PBE+D3(BJ) predicts that NbS7SeW3 (space group Pm) ((001) biaxial strain, ε = +1%) (remark: doubtful: the average over energy may be far from the value at the Fermi level itself, and can even change the other way) has a DOS within ~0.4 eV of EF of 0.230 states/eV per atom.

PBEsol predicts that Ba3B2N4 (space group P212121) (+0.8% biaxial strain in the (001) plane) has a lattice constant a of 4.241 angstrom, a cell parameter along the b axis of 11.06 angstrom, a c lattice constant of 14.48 angstrom, a theoretical density of 4.790 g/cm3, an average nearest-neighbour interatomic distance of 1.809 angstrom and a minimum first-shell distance around B of 1.342 angstrom. As measured, Ba3B2N4 (P212121) has a = 4.247, b = 11.056, c = 14.757 Å (diffraction, on the paper's own axes).

LAK predicts that Hf2TiN3 (space group C2/m) (-3% uniaxial strain along [001]) has a DOS within ~0.4 eV of EF of 0.322 states/eV per atom, an energy relative to the unstrained structure of 13.38 meV/atom and a uniaxial stress σ (positive in tension) of -12.90 GPa.

r²SCAN+D3(BJ) predicts that Al2GaInSb4 (space group P1) (P1 site ordering, fraction of unlike pairs = 58%) (remark: doubtful: it includes the strain energy of another functional's geometry) has an enthalpy of formation of -0.20 eV atom⁻¹.

PBE predicts that LiNbO3-type MgTiO3 (space group R3c) (remark: without LO-TO splitting) has a highest Γ-point phonon frequency of 763 cm^-1. In experiments on MgTiO3 (R-3), the highest zone-centre phonon is 714 cm⁻¹ (powder, 293 K, Raman spectroscopy).

PET-OMat-S (machine-learned potential) gives BaClHfP (space group R3m) a lowest Γ-point phonon frequency excluding acoustic modes (imaginary reported as negative) of 83.71 cm^-1.

rev-vdW-DF2 predicts that PbS2Zn (space group P-6m2) (external pressure of 1 GPa) has a volumetric strain of -5.348 %.

PBE gives AlCuIn (space group F-43m) a theoretical density of 6.022 g/cm3, an average nearest-neighbour interatomic distance of 2.639 angstrom, a lattice constant a of 6.096 angstrom and a ⟨dNN⟩ (Cu site, 8-fold coordination) of 2.639 angstrom.

WC predicts that beryllium carbide (Be2C) (space group Fm-3m) (-2.25% axial strain in the [111] direction) has a computed band-gap energy of 2.12 eV.

PBEsol gives BiScAl2O6 (space group I-42m) a hole effective mass (harmonic mean over directions) of 1.017 m0.

EAM (force field) gives TiNiAl2 (space group Pmc21) an atomic volume of 15.8 Å^3/atom.

r2SCAN predicts that C4HfMoTi2 (space group C2/m) has an atomic volume of 10.7 Å^3/atom.

PBE gives CrO6Re (space group P4/mmm) a lattice constant a of 3.707 angstrom, a c lattice constant of 7.404 angstrom, a theoretical density of 5.453 g/cm3, an average nearest-neighbour interatomic distance of 1.848 angstrom, a minimum first-shell distance around Cr of 1.854 angstrom and a distance from Cr to its farthest first-shell neighbor of 1.864 angstrom.

HSE06 predicts that zinc-blende cadmium telluride (space group F-43m) has a computed smallest valence-to-conduction band gap at the same k-point of 1.175 eV. Measurements on it find a band gap of 1.44 eV (β, 300 K).

rSCAN predicts that Mo3VS4Se4 (space group P3m1) has a computed band-gap energy of 0.00 eV.

PBE predicts that a 2D form of MoSe4W (biaxial in-plane strain ε = -1%) (remark: doubtful) has an electron effective mass of 0.68 m0.

mBJ predicts that GeO4Si (space group Cmmm) (-1% axial strain in the [001] direction) has a computed smallest valence-to-conduction band gap at the same k-point of 4.740 eV.

PBEsol predicts that InMg4Sb (space group R-3m) has a lattice constant a of 4.770 angstrom, a c lattice constant of 23.63 angstrom, a theoretical density of 3.571 g/cm3 and an average nearest-neighbour interatomic distance of 2.851 angstrom.

PET-OMAD-S (machine-learned potential) gives AlGaMgO4 (space group Imma) ((001) in-plane biaxial strain of +3%, no out-of-plane cell relaxation) an energy relative to the unstrained structure of 20.48 meV/atom and a mean in-plane stress σ∥ (positive = tensile) of 10.19 GPa.

LDA gives cubic O6Pb2ScTa an enthalpy of formation of -2.80 eV atom⁻¹.

PBEsol predicts that a 2D form of BrPTi (uniaxial strain of +1.5% in the sheet plane, transverse to the shortest primitive vector) has an energy relative to the unstrained structure of 2.775 meV/atom and a uniaxial membrane stress (negative in compression) of 2.076 N/m.

PET-MAD-S 1.6 (machine-learned potential) gives KBBF (KBe2BO3F2) (space group R32) (-2.25% biaxial strain in the (0001) plane, other dimensions held) an energy relative to the unstrained structure of 11.56 meV/atom and a mean in-plane stress σ∥ (positive = tensile) of -7.378 GPa.

SCAN gives Al5As4InN2 (space group Pmm2) (remark: doubtful: it includes the strain energy of another functional's geometry) an enthalpy of formation of -0.52 eV atom⁻¹.

PBEsol predicts that N6Nb5 (space group P6_3/mcm) ((0001) biaxial strain, ε = +1.5%) has a DOS within ~0.4 eV of EF of 0.320 states/eV per atom, an energy relative to the unstrained structure of 8.707 meV/atom and a mean in-plane stress σ∥ (positive = tensile) of 8.461 GPa.

GFN1-xTB (tight binding) predicts that CGe3Si4 (space group Pm) (+3.6% axial strain in the [001] direction) has an atomic volume of 20.5 Å^3/atom.

PBE+D3(BJ) gives HfS3SeZr (space group P3m1) (remark: without LO-TO splitting) a highest Γ-point phonon frequency of 331 cm^-1.

vdW-DF2 gives tin nitride (Sn3N4) (space group I-43d) (remark: doubtful: it includes the strain energy of another functional's geometry) an enthalpy of formation of 0.45 eV atom⁻¹.

r2SCAN gives anatase-type zirconia ((110) biaxial strain, ε = -3%) (remark: without LO-TO splitting) a highest Γ-point phonon frequency of 628 cm^-1. Experimentally, unstrained ZrO2 (monoclinic, P21/c) has a highest zone-centre phonon of 753 cm⁻¹ (powder, Raman spectroscopy).

PET-OMat-S (machine-learned potential) predicts that Bi2Ga5Sb3 (space group R3m) has a lowest Γ-point phonon frequency excluding acoustic modes (imaginary reported as negative) of 25.22 cm^-1.

PBE+D3(BJ) gives Ga2SeTe (space group P-6m2) (P-6m2 site ordering, fraction of unlike pairs = 30%) a theoretical density of 5.314 g/cm3 and an average nearest-neighbour interatomic distance of 2.512 angstrom.

PBE+D3(BJ) gives rhombohedral AlBiO3 a lattice constant a of 5.378 angstrom, a c lattice constant of 13.27 angstrom, a theoretical density of 8.508 g/cm3 and an average nearest-neighbour interatomic distance of 1.981 angstrom. When it is measured, a = 5.375, c = 13.391 Å (powder) and the density is 8.201 g/cm³ (perovskite, from unit-cell volume).

GW (G0W0@PBE) predicts that MoWO6 (space group P4mm) (-2.4% uniaxial strain along [110]) (remark: doubtful: the cells may differ in a second way, such as a distortion that only some of them made, so their differences needn't come from the stated change) has a computed band-gap energy of 1.09 eV.